Simulation summary

Within HSE06, ScYO₄ [Cm] (+1% biaxial strain in the (001) plane, other dimensions held) is found to have a calculated smallest direct gap of 5.535 eV, an energy relative to the unstrained cell of 2.457 meV/atom and a mean in-plane stress, positive in tension of 3.851 GPa.
Within GLLB-SC, ZnCaSiGeN₄ [I4̄] is found to have a calculated smallest direct gap of 4.100 eV.
Within HSE06+D3, In₂S₂Se [R3̄m] is found to have a calculated smallest direct gap of 1.479 eV, a shear modulus (Hill average) of 20.33 GPa, a Young's modulus (Hill average) of 51.09 GPa, an elastic constant C11 of 116.8 GPa, an elastic constant C12 of 41.05 GPa and an elastic constant C13 of 11.61 GPa.
Within LDA, InGeTe₃ [R3̄] (-4.5% biaxial strain in the (0001) plane, other dimensions held) (remark: doubtful: the gap is so narrow that the bands may be crossed or inverted) is found to have a calculated smallest direct gap of 0.034 eV.
Within evGW0@PBEsol, Ca₄SrBaO₆ [C2/m] is found to have a calculated smallest direct gap of 5.146 eV.
orthorhombic GeS [Pnma] (+3.6% shear strain between [100] and [010]) was studied in HSE06, where its calculated smallest direct gap equals 1.711 eV. Experimentally, unstrained GeS (Pnma) has a smallest direct gap of 1.59 eV (single crystal, 295 K, photoreflectance).
rhombohedral sulfur [R3̄] (at 1 GPa) was studied in GW (G0W0 from r2SCAN), where its calculated smallest direct gap equals 3.796 eV.
Within r2SCAN, silver tetracyanoborate [P4̄3m] (at 6 GPa) is found to have a calculated smallest direct gap of 4.531 eV.
rhombohedral bismuth ferrite was studied in TM, where its calculated smallest direct gap equals 1.200 eV.
LaFCl2 [P63/mmc] (+1.6% biaxial strain in the (0001) plane, other dimensions held) was studied in HSE12s, where its calculated smallest direct gap equals 6.111 eV.
ordered CuBS₀.₅Se₁.₅ [P1] was studied in AM05, where its calculated smallest direct gap equals 1.602 eV.
MgSc2SnO6 [R3] was studied in GW (G0W0 from r2SCAN), where its calculated smallest direct gap equals 5.904 eV.
Within LDA, SnTiZrS₆ [P3m1] is found to have a calculated smallest direct gap of 0.483 eV.
K5H4Cl [R-3m] was studied in PBEsol, where its calculated smallest direct gap equals 3.459 eV.
Ge₂BiNbO₆ [R3] (on the lattice of Sn2BiNbO6) was studied in HSE06, where its calculated smallest direct gap equals 3.290 eV and its hole mass (harmonic mean over directions) equals 0.748 m_e.
Within TPSS, orthorhombic barium disilicide (+3.6% biaxial strain in the (100) plane) is found to have a calculated smallest direct gap of 0.894 eV. Measurements on BaSi2 (Pnma) find a smallest direct gap of 1.39 eV (film, 500 nm, 295 K, direct absorption edge from photocurrent spectrum).
Within GW (G0W0 from PBE), TiGeO₄ [Cmmm] (on the lattice of SnGeO4) is found to have a calculated smallest direct gap of 2.330 eV.
AlGa₅P₂Sb₄ [C2] (-2.4% biaxial strain in the (001) plane) was studied in OFR2, where its calculated smallest direct gap equals 0.688 eV.
Within r2SCAN+SOC, HfPtS3Te [P3m1] is found to have a calculated smallest direct gap of 0.992 eV.
Within PBEsol0, CdHgZn6Te8 [Cm] (+3% uniaxial strain along [010]) is found to have a calculated smallest direct gap of 1.911 eV.
NaNCO [Cm] (on the lattice of AgNCO) was studied in HSE06, where its calculated smallest direct gap equals 5.910 eV.
InSc₂SbO₆ [R3] was studied in TASK, where its calculated smallest direct gap equals 3.077 eV.
Within HSE06, HgMg₅STe₅ [Pmm2] (on the lattice of Cd5HgSTe5) is found to have a calculated smallest direct gap of 1.935 eV and a hole mass (harmonic mean over directions) of 0.506 m_e.
Within PBEsol+D3(BJ), KRb₂I₃Br₆ [C2/m] is found to have a calculated smallest direct gap of 1.404 eV.
ilmenite magnesium titanate (-4.5% uniaxial strain along [0001]) was studied in HSE06, where its calculated smallest direct gap equals 5.377 eV, its energy relative to the unstrained cell equals 17.40 meV/atom and its uniaxial stress, positive in tension equals -11.72 GPa. Experiment gives unstrained MgTiO3 (geikielite, R-3) a band gap of 3.7 eV.
ZrAl₂BaO₆ [P2₁/c] (+1.2% biaxial strain in the (001) plane) was studied in HSE06@PBE, where its calculated smallest direct gap equals 5.760 eV.
zinc hexafluorotitanate [Fm3̄m] (at 8 GPa) was studied in AM05, where its calculated smallest direct gap equals 4.610 eV.
CIN [R3m] (at 4 GPa) was studied in LDA, where its calculated smallest direct gap equals 3.464 eV.
Within HSE06, KNbO3 [P4mm] (+3.6% shear strain between [110] and [001]) is found to have a calculated smallest direct gap of 4.407 eV, an energy relative to the unstrained cell of 2.726 meV/atom and a shear stress of 2.779 GPa.
Pt₃SnS₈ [C2/m] (+1.2% biaxial strain in the (100) plane) was studied in PBE0, where its calculated smallest direct gap equals 2.388 eV.
C₂₄H₁₈N₆ [P1̄] (+1.2% biaxial strain in the (010) plane) was studied in HSE06+D3, where its calculated smallest direct gap equals 0.625 eV.
Within GW (G0W0 from PBE), cesium hydride [Pm3̄m] (+3% biaxial strain in the (111) plane, other dimensions held) is found to have a calculated smallest direct gap of 4.457 eV. In experiments on CsH (Fm-3m), the band gap is 4.4 eV (at zero pressure).